Computed values

Q: What does r2SCAN+rVV10 give for Au₃BiCa₂ in P6/mmm (remark: doubtful)?
A: The density of states within about 0.4 eV of the Fermi level is 0.342 states/eV per atom.

Task: estimate the r2SCAN result for neutral W_Co in CoRh₂W in Ama2 (32 atoms/cell).
Answer: density of states within about 0.4 eV of the Fermi level 0.613 states/eV per atom, spin polarisation near the Fermi level -6.67 % and largest spin moment on one atom 1.558 μB

Q: What does PET-OMat-S (machine-learned potential) give for AgAu₅Cu in Imm2?
A: The bulk modulus is 127 GPa.

Task: estimate the PBEsol+D3 result for the (100) surface of CuInS2 in Pnma (6.4 Å film) (remark: doubtful: it includes the strain energy of another functional's geometry).
Answer: surface energy 0.73 J/m2

Task: estimate the HSE06 result for DyNiSb₂ in P4/nmm.
Answer: magnetic moment 1.27 μB/atom

Q: What does BEEF-vdW give for a (101̄0) thin film of AuV₆ (≈10-Å-thick layer, film plane {541} in the underlying cubic frame)?
A: The work function is 4.42 eV.

Task: estimate the HSE06 result for the (110) surface of Hf3Zr2N4 in C2/m (12.1 Å film).
Answer: work function 3.50 eV

Q: What does r2SCAN give for GeSi₁₅ in Amm2?
A: The lattice constant a is 3.857 Å, the lattice constant b is 7.711 Å and the lattice constant c is 21.80 Å.

Task: estimate the SevenNet-0 (machine-learned potential) result for CaMg3Cu3 in P63/m (remark: without LO-TO splitting).
Answer: highest zone-center phonon 242 cm-1

Task: estimate the PBEsol result for the (010) surface of Ta3V2Mo3 in Immm (4.5 Å film).
Answer: calculated band gap 0.00 eV

Task: estimate the r2SCAN+D4 result for S_Te (site 1 of 4) in GaIn₇Se₄Te₄ in Pm (substituted fraction x = 1/8) (remark: doubtful: it includes the strain energy of another functional's geometry).
Answer: substitution energy -0.70 eV

Q: What does HSE06 give for a (110)-oriented Ag₂Ca₃Zn surface in P4/mmm (10.2 Å thick film)?
A: The calculated band gap is 0.00 eV.

Task: estimate the PET-OMat-S (machine-learned potential) result for a (100)-oriented Al₂Sc₂Zn surface in P4/mbm (13.1 Å thick film).
Answer: surface energy 1.37 J/m2

Q: What does r2SCAN+D3(BJ) give for a (112̄0)-oriented cadmium sulphide surface in R3m (10.3 Å thick film)?
A: The ionization potential is 6.28 eV.
Experimentally, CdS (P63mc) has an ionisation energy of 7.21 eV.

Q: What does N12 give for β-YF3-type gadolinium trifluoride (remark: doubtful: it includes the strain energy of another functional's geometry)?
A: The formation energy is -4.14 eV/atom.
Experiment gives GdF3 (Pnma) a formation enthalpy of -1699 kJ/mol (298.15 K, calorimetry).

Task: estimate the PET-OMat-S (machine-learned potential) result for neutral P_As (site 2 of 2) in As₃Ga₄P in P4̄m2 (32-atom simulation cell, with respect to the elemental phases).
Answer: formation energy -0.15 eV

Q: What does HSE06 give for a (0001)-oriented Hf₆In₂N surface in P3̄m1 (20.4 Å thick film)?
A: The calculated band gap is 0.00 eV.

Task: estimate the LAK result for a (010)-oriented Pb₃S₂Te surface in C2/c (19.5 Å thick film).
Answer: calculated smallest direct gap 0.794 eV

Task: estimate the OFR2 result for GeLaPRu₂ in I4mm.
Answer: density of states within about 0.2 eV of the Fermi level 0.444 states/eV per atom

Task: estimate the PBEsol result for Ir_Rh in Pt₃Rh in I4/mmm (substituted fraction x = 1/8).
Answer: density of states within about 0.4 eV of the Fermi level 1.550 states/eV per atom

Q: What does LDA give for a (112̄0)-oriented Ag₃Co₃Cu surface in R3m (6.7 Å thick film) (remark: doubtful: it includes the strain energy of another functional's geometry)?
A: The surface energy is 1.88 J/m2.

Q: What does r2SCAN+rVV10 give for Zn_In in InMnRh₂ in Fm3̄m (substituted fraction x = 1/8) (remark: not the ground state)?
A: The substitution energy is 0.66 eV.

Task: estimate the r2SCAN result for a (100)-oriented NiSi₂YZn surface in I4̄m2 (3.9 Å thick film).
Answer: work function 3.81 eV

Task: estimate the LDA result for In_Ge in clinopyroxene CaGe₂O₆Zn (substituted fraction x = 1/8).
Answer: net spin moment of the cell 1.001 μB and largest spin moment on one atom 0.201 μB